DFT results

- Rb2Li2GeO4 (P-1), element: O, site: O2: the Bethe-Salpeter equation for an X-ray absorption spectrum (on r2SCAN's bands) (remark: at one of O's 4 sites) BSE absorption cross-section at the first O K-edge peak 1.50 Mb
- indium(III) selenide (Cc): Boltzmann equation in r2SCAN+rVV10 r2SCAN BTE coherent share of κ$_{lat}$ at 300 K 3.92 %, ratio of maximum to minimum directional lattice thermal conductivity at 300 K from the Boltzmann transport equation with the r2SCAN functional 1.63, lowest principal lattice thermal conductivity at 300 K from the phonon Boltzmann equation with r2SCAN force constants 1.69 W m-1 K-1, r2SCAN Boltzmann-equation mean phonon linewidth relative to frequency at 300 K 1.60 %, average lattice thermal conductivity at 300 K from the Boltzmann transport equation with r2SCAN 2.23 W m-1 K-1; vs experimental value: In2Se3 (α): thermal conductivity = 1.05 W/(m K) (300 K)
- ordered Mg$_{0.5}$Hg$_{0.5}$SnAs$_2$ (I-4), (211)-oriented surface: r2SCAN+rVV10 surface formation energy 0.67 J/m^2
- ScPt$_7$Ge$_2$ (I4/mmm): r2SCAN compression modulus 206 GPa
- cobalt thiogallate (I-4): HSE06 with independent particles, at long wavelengths HSE06 independent-particle birefringence in the long-wavelength limit 0.013, HSE06 independent-particle refractive index in the long-wavelength limit 2.31
- α-lanthanum sulfide: r2SCAN magnetic moment 0.00 μB/atom
- MnSb2Se4 (C2/m): HSE06 theoretical energy gap 1.30 eV; vs experimental value: band gap = 0.31 eV (powder, infrared diffuse reflectance)
- V3N2 (R-3c): phonons alone in r2SCAN, at 300 K electron λ$_{mfp}$ (300 K, r2SCAN) 2.3 nm
- TiVFe$_6$ (P4/mmm), double counting: fixed, bands: r2scan, kelvin: 600: r2SCAN+DMFT at 600 K with a fixed double counting relative resistivity variation (assumed scattering rate 1/τ → 0.1/τ) 27 %, DMFT-calculated S²/ρ in the PM phase at 600 K 0.9 μW/(cm K²), electronic thermal conductivity κ$_e$ in the paramagnetic state at 600 K from DMFT 14.8 W m-1 K-1
- CaGeTe$_2$ (R-3m): HSE06 enthalpy of formation -0.87 eV atom⁻¹
- Nb3BeC (Cmcm): r2SCAN volume 13.8 Å^3/atom
- Na$_5$WO$_4$N (Cmc2$_1$), (100)-oriented surface: r2SCAN+rVV10 surface formation energy 0.86 J/m^2